Calculated properties

* Ag4 F2 Se1 [P2/m, monoclinic]: M06-SX calculated energy gap 0.00 eV
* Ge2 H2 S3 [R-3, rhombohedral], P = 4.5 GPa: LDA calculated energy gap 1.74 eV
* La1 N1 O2 Zr1 [I212121, orthorhombic]: HSE06@PBE calculated energy gap 3.55 eV; vs expt.: La1 N1 O2 Zr1 (Pnma): band gap 2.8 eV
* Mn4Fe [I4/m]: r2SCAN calculated energy gap 0.00 eV